Computed values

Lu3AlO6 [R-3, #148] / Boltzmann equation in r2SCAN / mean lattice thermal conductivity in r2SCAN at 300 K: 11.5 W/(m K)
NiSi3P4 [P-43m, #215], temperature: 300 / Boltzmann equation in r2SCAN / mean lattice thermal conductivity in r2SCAN at 300 K: 49.1 W/(m K); vs measured: NiSi3P4 (I-42m): thermal conductivity 10 W/(m K) (polycrystal, 300 K, PPMS thermal transport option)
Ca3Y2Ti3O12 [Ia-3d, #230], temperature: 300 / Boltzmann equation in r2SCAN / mean lattice thermal conductivity in r2SCAN at 300 K: 2.19 W/(m K) / lattice thermal conductivity in its worst direction at 300 K by the Boltzmann equation in r2SCAN: 2.19 W/(m K) / ratio of the best direction's lattice thermal conductivity to the worst's at 300 K by the Boltzmann equation in r2SCAN: 1.00 / mean width of the phonons, as a share of their frequency, at 300 K by the Boltzmann equation in r2SCAN: 2.9 % / share of the lattice thermal conductivity that is tunnelling between modes at 300 K by the Boltzmann equation in r2SCAN: 40 %
half-Heusler TaFeSb, temperature: 300 / Boltzmann equation in r2SCAN / mean lattice thermal conductivity in r2SCAN at 300 K: 31.4 W/(m K); vs measured: thermal conductivity 8.8 W/(m K) (polycrystal, 295 K, laser flash)
layered LiRhO2, temperature: 300 / Boltzmann equation in r2SCAN / mean lattice thermal conductivity in r2SCAN at 300 K: 6.3 W/(m K) / lattice thermal conductivity in its worst direction at 300 K by the Boltzmann equation in r2SCAN: 2.79 W/(m K) / ratio of the best direction's lattice thermal conductivity to the worst's at 300 K by the Boltzmann equation in r2SCAN: 2.90 / mean width of the phonons, as a share of their frequency, at 300 K by the Boltzmann equation in r2SCAN: 6.1 % / share of the lattice thermal conductivity that is tunnelling between modes at 300 K by the Boltzmann equation in r2SCAN: 5 %
Cs3Na2TaO5 [C2/c, #15], temperature: 300 / Boltzmann equation in r2SCAN / mean lattice thermal conductivity in r2SCAN at 300 K: 0.72 W/(m K) / lattice thermal conductivity in its worst direction at 300 K by the Boltzmann equation in r2SCAN: 0.49 W/(m K) / ratio of the best direction's lattice thermal conductivity to the worst's at 300 K by the Boltzmann equation in r2SCAN: 1.99 / mean width of the phonons, as a share of their frequency, at 300 K by the Boltzmann equation in r2SCAN: 8.0 % / share of the lattice thermal conductivity that is tunnelling between modes at 300 K by the Boltzmann equation in r2SCAN: 39 %
cubic yttrium(III) oxide, temperature: 300 / Boltzmann equation in r2SCAN / mean lattice thermal conductivity in r2SCAN at 300 K: 13.2 W/(m K) / lattice thermal conductivity in its worst direction at 300 K by the Boltzmann equation in r2SCAN: 13.24 W/(m K) / ratio of the best direction's lattice thermal conductivity to the worst's at 300 K by the Boltzmann equation in r2SCAN: 1.00 / mean width of the phonons, as a share of their frequency, at 300 K by the Boltzmann equation in r2SCAN: 1.3 % / share of the lattice thermal conductivity that is tunnelling between modes at 300 K by the Boltzmann equation in r2SCAN: 7 %; vs measured: thermal conductivity 13.5 W/(m K) (approximate value)
3R-CuRhO2, temperature: 300 / Boltzmann equation in r2SCAN / mean lattice thermal conductivity in r2SCAN at 300 K: 74.4 W/(m K)
β-bismuth orthotantalate, temperature: 300 / Boltzmann equation in r2SCAN / mean lattice thermal conductivity in r2SCAN at 300 K: 2.13 W/(m K) / lattice thermal conductivity in its worst direction at 300 K by the Boltzmann equation in r2SCAN: 1.84 W/(m K) / ratio of the best direction's lattice thermal conductivity to the worst's at 300 K by the Boltzmann equation in r2SCAN: 1.35 / mean width of the phonons, as a share of their frequency, in r2SCAN at 300 K: 4.0 % / share of the lattice thermal conductivity that is tunnelling between modes at 300 K by the Boltzmann equation in r2SCAN: 30 %
anatase TiO2 [I41/amd], temperature: 300 / Boltzmann equation in r2SCAN / mean lattice thermal conductivity in r2SCAN at 300 K: 10.3 W/(m K) / lattice thermal conductivity in its worst direction at 300 K by the Boltzmann equation in r2SCAN: 7.11 W/(m K) / ratio of the best direction's lattice thermal conductivity to the worst's at 300 K by the Boltzmann equation in r2SCAN: 1.67 / mean width of the phonons, as a share of their frequency, at 300 K by the Boltzmann equation in r2SCAN: 3.8 % / share of the lattice thermal conductivity that is tunnelling between modes at 300 K by the Boltzmann equation in r2SCAN: 6 %; vs measured: TiO2 (anatase, I41/amd): thermal conductivity 5.7 W/(m K) (300 nm polycrystalline sputtered film, through-thickness, electrical conductivity below 3 S/m, pulsed light heating thermoreflectance)
ZnRh2O4 [Fd-3m], temperature: 300 / Boltzmann equation in r2SCAN / mean lattice thermal conductivity in r2SCAN at 300 K: 52.6 W/(m K) / lattice thermal conductivity in its worst direction at 300 K by the Boltzmann equation in r2SCAN: 52.62 W/(m K) / ratio of the best direction's lattice thermal conductivity to the worst's at 300 K by the Boltzmann equation in r2SCAN: 1.00 / mean width of the phonons, as a share of their frequency, at 300 K by the Boltzmann equation in r2SCAN: 0.3 % / share of the lattice thermal conductivity that is tunnelling between modes at 300 K by the Boltzmann equation in r2SCAN: 1 %
CsScTi2O6 [Imm2, #44], temperature: 300 / Boltzmann equation in r2SCAN / mean lattice thermal conductivity in r2SCAN at 300 K: 3.52 W/(m K) / lattice thermal conductivity in its worst direction at 300 K by the Boltzmann equation in r2SCAN: 0.53 W/(m K) / ratio of the best direction's lattice thermal conductivity to the worst's at 300 K by the Boltzmann equation in r2SCAN: 10.53 / mean width of the phonons, as a share of their frequency, at 300 K by the Boltzmann equation in r2SCAN: 3.6 % / share of the lattice thermal conductivity that is tunnelling between modes at 300 K by the Boltzmann equation in r2SCAN: 17 %
Ce2N2Te [I4/mmm], temperature: 300 / Boltzmann equation in r2SCAN / mean lattice thermal conductivity in r2SCAN at 300 K: 8.3 W/(m K)
TlEr2In3O9 [P63cm, #185], temperature: 300 / Boltzmann equation in r2SCAN / mean lattice thermal conductivity in r2SCAN at 300 K: 3.35 W/(m K) / lattice thermal conductivity in its worst direction at 300 K by the Boltzmann equation in r2SCAN: 3.03 W/(m K) / ratio of the best direction's lattice thermal conductivity to the worst's at 300 K by the Boltzmann equation in r2SCAN: 1.32 / mean width of the phonons, as a share of their frequency, in r2SCAN at 300 K: 3.2 % / share of the lattice thermal conductivity that is tunnelling between modes at 300 K by the Boltzmann equation in r2SCAN: 13 %
CdSnO3 [Pnma] / Boltzmann equation in r2SCAN / mean lattice thermal conductivity in r2SCAN at 300 K: 4.14 W/(m K)
hexagonal BiPO4 [P3121], temperature: 300 / Boltzmann equation in r2SCAN / mean lattice thermal conductivity in r2SCAN at 300 K: 1.43 W/(m K) / lattice thermal conductivity in its worst direction at 300 K by the Boltzmann equation in r2SCAN: 1.08 W/(m K) / ratio of the best direction's lattice thermal conductivity to the worst's at 300 K by the Boltzmann equation in r2SCAN: 1.96 / mean width of the phonons, as a share of their frequency, at 300 K by the Boltzmann equation in r2SCAN: 4.1 % / share of the lattice thermal conductivity that is tunnelling between modes at 300 K by the Boltzmann equation in r2SCAN: 22 %
LiTaO2 [P63/mmc, #194] / Boltzmann equation in r2SCAN / mean lattice thermal conductivity in r2SCAN at 300 K: 27.2 W/(m K)
Al2UO6 [C2/m, #12], temperature: 300 / Boltzmann equation in r2SCAN / mean lattice thermal conductivity in r2SCAN at 300 K: 14.7 W/(m K)
NaBi2InO6 [P21, #4], temperature: 300 / Boltzmann equation in r2SCAN / mean lattice thermal conductivity in r2SCAN at 300 K: 1.44 W/(m K) / lattice thermal conductivity in its worst direction at 300 K by the Boltzmann equation in r2SCAN: 1.34 W/(m K) / ratio of the best direction's lattice thermal conductivity to the worst's at 300 K by the Boltzmann equation in r2SCAN: 1.17 / mean width of the phonons, as a share of their frequency, in r2SCAN at 300 K: 6.5 % / share of the lattice thermal conductivity that is tunnelling between modes at 300 K by the Boltzmann equation in r2SCAN: 38 %
phenakite-type lithium selenate, temperature: 300 / Boltzmann equation in r2SCAN / mean lattice thermal conductivity in r2SCAN at 300 K: 4.12 W/(m K) / lattice thermal conductivity in its worst direction at 300 K by the Boltzmann equation in r2SCAN: 3.40 W/(m K) / ratio of the best direction's lattice thermal conductivity to the worst's at 300 K by the Boltzmann equation in r2SCAN: 1.64 / mean width of the phonons, as a share of their frequency, at 300 K by the Boltzmann equation in r2SCAN: 2.1 % / share of the lattice thermal conductivity that is tunnelling between modes at 300 K by the Boltzmann equation in r2SCAN: 13 %
YScS3 [Pnma], temperature: 300 / Boltzmann equation in r2SCAN / mean lattice thermal conductivity in r2SCAN at 300 K: 2.1 W/(m K) / lattice thermal conductivity in its worst direction at 300 K by the Boltzmann equation in r2SCAN: 1.89 W/(m K) / ratio of the best direction's lattice thermal conductivity to the worst's at 300 K by the Boltzmann equation in r2SCAN: 1.21 / mean width of the phonons, as a share of their frequency, at 300 K by the Boltzmann equation in r2SCAN: 2.4 % / share of the lattice thermal conductivity that is tunnelling between modes at 300 K by the Boltzmann equation in r2SCAN: 17 %
cubic boron monoarsenide [F-43m, #216], temperature: 300 / Boltzmann equation in r2SCAN / mean lattice thermal conductivity in r2SCAN at 300 K: 1409.0 W/(m K) / lattice thermal conductivity in its worst direction at 300 K by the Boltzmann equation in r2SCAN: 1409.03 W/(m K) / ratio of the best direction's lattice thermal conductivity to the worst's at 300 K by the Boltzmann equation in r2SCAN: 1.00 / mean width of the phonons, as a share of their frequency, at 300 K by the Boltzmann equation in r2SCAN: 0.0 % / share of the lattice thermal conductivity that is tunnelling between modes at 300 K by the Boltzmann equation in r2SCAN: 0.0 %; vs measured: thermal conductivity 1000 W/(m K) (zincblende, single crystal, grown by chemical vapor transport)
arsenopyrite-type FeAsTe, temperature: 300 / Boltzmann equation in r2SCAN / mean lattice thermal conductivity in r2SCAN at 300 K: 17.5 W/(m K) / lattice thermal conductivity in its worst direction at 300 K by the Boltzmann equation in r2SCAN: 15.12 W/(m K) / ratio of the best direction's lattice thermal conductivity to the worst's at 300 K by the Boltzmann equation in r2SCAN: 1.28 / mean width of the phonons, as a share of their frequency, at 300 K by the Boltzmann equation in r2SCAN: 0.3 % / share of the lattice thermal conductivity that is tunnelling between modes at 300 K by the Boltzmann equation in r2SCAN: 1 %
MgZrO3 [R3c], temperature: 300 / Boltzmann equation in r2SCAN / mean lattice thermal conductivity in r2SCAN at 300 K: 10.6 W/(m K) / lattice thermal conductivity in its worst direction at 300 K by the Boltzmann equation in r2SCAN: 10.33 W/(m K) / ratio of the best direction's lattice thermal conductivity to the worst's at 300 K by the Boltzmann equation in r2SCAN: 1.09 / mean width of the phonons, as a share of their frequency, at 300 K by the Boltzmann equation in r2SCAN: 1.5 % / share of the lattice thermal conductivity that is tunnelling between modes at 300 K by the Boltzmann equation in r2SCAN: 4 %